Al2 Cd1 (space group I4/mmm, No. 139) / DFT (PBE) / computed electronic band gap: 0.00 eV
S4 Ta1 W1 (space group P-3m1, No. 164), under biaxial strain of -2.4% in the (0001) plane / PBE+D3(BJ) / density of states within about 0.4 eV of the Fermi energy: 0.321 states/eV per atom / energy difference ΔE with respect to the unstrained lattice: 19.83 meV atom⁻¹ / mean in-plane stress σ_∥ (positive = tensile): -7.398 GPa
Br2 O5 Ru2 Sr3 (space group I4/mmm, No. 139), under biaxial strain of -1.5% in the (001) plane / DFT (PBE) / density of states within about 0.4 eV of the Fermi energy: 0.616 states/eV per atom
wurtzite SiGe / DFT (PBE) / mean atomic volume: 22.1 Å^3/atom
W2TeO9 (space group Cmmm) / DFT (PBE) / enthalpy of formation: -1.66 eV/atom
S3 Se1 Sn2 (space group P3m1, No. 156) / r2SCAN meta-GGA / computed electronic band gap: 0.00 eV
Ag3 I1 S1 (space group Pm-3m, No. 221) / DFT (PBE) / density ρ: 6.447 g cm⁻³ / mean distance to the closest neighbouring atom: 2.702 Å / lattice parameter a: 4.991 Å / d_min(Ag–any atom): 2.495 Å [expt.: density 6.86 g/cm³ (β, single crystal, measured density), a = 4.89 Å (diffraction)]
K2La2SiC3O12 (space group Pm), +1.5% biaxial strain in the (001) plane / DFT (PBEsol) / computed electronic band gap: 3.28 eV
As3 Ga7 N3 Sb1 (space group R3m, No. 160) / MACE-MPA-0 (machine-learned potential) / enthalpy of formation: -0.08 eV/atom
Mo3Co (space group P4/mmm) / vdW-DF-C09 / computed electronic band gap: 0.00 eV
willemite-II Si3N4 (space group I-43d, No. 220), external pressure of 5 GPa / GFN1-xTB (tight binding) / mean atomic volume: 10.2 Å^3/atom [expt.: Si3N4 (P63/m) at ambient pressure: volume 10.40 Å³/atom (295 K, diffraction)]
S5 Se1 W3 (space group Cm, No. 8), under biaxial strain of +2% in the (001) plane / DFT (PBE) / computed electronic band gap: 0.79 eV
Cu2 Hf1 Zr3 (space group P2/m, No. 10), +4.5% [001]/[010] shear strain / vdW-DF-cx / density of states within about 0.4 eV of the Fermi energy: 0.668 states/eV per atom / energy difference ΔE with respect to the unstrained lattice: 7.955 meV atom⁻¹ / shear component of the stress tensor: 3.073 GPa
Ca1 O2 Sn1, two-dimensional structure / HSE06@PBE / computed electronic band gap: 2.64 eV
As2 Ba2 Li1 Na1 (space group P-62m, No. 189), under biaxial strain of +1.5% in the (10-10) plane / DFT (PBE) / computed E_g^dir: 0.730 eV
Ga1 In1 N1 Sb1 (space group Pmc21, No. 26), uniaxial [001] strain of +2% / r2SCAN meta-GGA / longest Sb–X distance (X = first-shell neighbor): 2.860 Å / mean strain normal to the load axis: -0.569 %
O4 Si1 Sn1 (space group Fmmm, No. 69) / DFT (PBE) / CBM effective mass: 0.51 mₑ
CoAg (space group P-3m1), on the lattice of CoCu / LAK / density of states within about 0.2 eV of the Fermi energy: 0.381 states/eV per atom / average Fermi velocity: 6.693 10⁵ m/s / spin polarisation near the Fermi level: -43.30 % / largest single-site spin moment (m_max): 1.795 μ_B
AuI (space group P42/ncm) / PBE+D3(BJ) / harmonic mean of the directional hole effective masses: 0.492 mₑ
As2 In4 P1 Sb1 (space group R3m, No. 160), under biaxial strain of -2.25% in the (0001) plane / PET-OMat-S (machine-learned potential) / mean atomic volume: 29.5 Å^3/atom
Li1 Na1 Se4 V2 (space group P2/m, No. 10), uniaxial [001] strain of -0.75% / MACE-MPA-0 (machine-learned potential) / mean atomic volume: 20.4 Å^3/atom
As1 Cu3 S4 (space group Pmn21, No. 31), under biaxial strain of +0.8% in the (001) plane / r2SCAN meta-GGA / longest S–X distance (X = first-shell neighbor): 2.317 Å / strain perpendicular to the (001) plane: -0.415 %
La1 Mg4 Na1 P4 (space group P2/m, No. 10) / PET-OMat-S+D3(BJ) (machine-learned potential) (remark: without LO-TO splitting) / highest optical phonon frequency at Γ: 350 1/cm
alpha-Sr3P2O8 (space group R-3m, No. 166), uniaxial [11-20] strain of +1% / MACE-MPA-0+D3(BJ) (machine-learned potential) / energy difference ΔE with respect to the unstrained lattice: 0.436 meV atom⁻¹ / axial stress under uniaxial loading (tensile positive): 1.072 GPa